Simulation summary

With GW (G0W0@PBE), we obtain for rutile HfO2 (+3% (001) biaxial strain, out-of-plane dimension fixed) a calculated direct gap Eg,dir of 5.240 eV. As measured, unstrained HfO2 (phase not stated) has a smallest direct gap of 5.9 eV.

Calculations on LiBeP (space group P4/nmm) with GW (G0W0@PBE) yield a calculated direct gap Eg,dir of 2.444 eV.

Calculations on InGa5N6 (space group Cm) (+1.5% biaxial strain in the (001) plane) with PBEsol yield a calculated direct gap Eg,dir of 1.189 eV.

Calculations on ST12 Ge with HSEsol (remark: doubtful: the step to a band edge, which was taken from another method's bands, may not hold here) yield a calculated direct gap Eg,dir of 0.717 eV.

With PBE0@PBE, we obtain for TaSbO5 (space group I4mm) (external pressure of 6 GPa) a calculated direct gap Eg,dir of 4.683 eV.

Calculations on ordered Sn0.125Ge0.125Si0.75 (space group P-42m) with PBE0 yield a calculated direct gap Eg,dir of 1.441 eV.

Calculations on CaHfO2I2 (space group P4mm) (external pressure of 2 GPa) with HSE06@PBE yield a calculated direct gap Eg,dir of 3.368 eV.

With AM05, we obtain for Mg6S4SeTe (space group P3m1) a calculated direct gap Eg,dir of 1.271 eV.

Calculations on MgZrO3 (space group R3c) with HSE06@PBE yield a calculated direct gap Eg,dir of 6.811 eV.

Calculations on rutile NiF2 (space group P42/mnm) with HSE06 yield a calculated direct gap Eg,dir of 5.949 eV and a largest single-site spin moment (m_max) of 1.792 μ_B. In the lab, it shows a band gap of 9.0 eV and an ordered moment of 2 μB (rutile, for Ni).

With GW (G0W0@PBE), we obtain for HgClI (space group P-4m2) a calculated direct gap Eg,dir of 1.507 eV.

Calculations on ordered Mg0.5Zn0.5O (space group C2/m) with HSE06@PBE yield a calculated direct gap Eg,dir of 4.225 eV. When Mg0.5Zn0.5O (alloy, P63mc) is measured, the band gap is 4.5 eV (film).

Calculations on HgMg3S2Se2 (space group P3m1) (-3% (11-20) biaxial strain) with GW (G0W0@PBE) yield a calculated direct gap Eg,dir of 1.850 eV.

With GW (G0W0@LDA), we obtain for CdI2-type MgI2 a calculated direct gap Eg,dir of 5.276 eV.

With PBE0, we obtain for Al3P2As (space group P3m1) (shear strain of +4.5% between the [1-100] and [11-20] directions) a calculated direct gap Eg,dir of 3.849 eV.

With HSE06, we obtain for a 2D sheet of PbTe a calculated direct gap Eg,dir of 1.530 eV.

Calculations on SnGeSi (space group Cm) (+1.6% (001) biaxial strain) with r2SCAN yield a calculated direct gap Eg,dir of 0.249 eV.

With HSE06@PBE, we obtain for HgZn3S4 (space group P3m1) (+2.25% shear strain between [1-100] and [11-20]) a calculated direct gap Eg,dir of 1.695 eV.

Calculations on Al3P2Sb (space group P3m1) with HSE06 yield a calculated direct gap Eg,dir of 1.485 eV.

Calculations on ordered Mg0.75Zn0.25O (space group R-3m) (-2.25% (10-10) biaxial strain) with optB88-vdW yield a calculated direct gap Eg,dir of 3.481 eV.

With HSE06@PBE, we obtain for Y2GeSiO7 (space group C2/m) (uniaxial [100] strain of -3%) a calculated direct gap Eg,dir of 6.264 eV.

Calculations on anatase TiO2 (space group I41/amd) with GW (G0W0@PBE) yield a calculated direct gap Eg,dir of 3.927 eV. As measured, it has a smallest direct gap of 3.98 eV (anatase, experiment quoted from earlier work).

With HSE03, we obtain for BAs (space group Fmm2) a calculated direct gap Eg,dir of 0.952 eV. As measured, BAs (F-43m) has a smallest direct gap of 4.12 eV (298 K, ellipsometry).

With PBEsol, we obtain for SrZr3O6 (space group R32) (remark: doubtful: the gap is so narrow that the bands may be crossed or inverted) a calculated direct gap Eg,dir of 0.206 eV.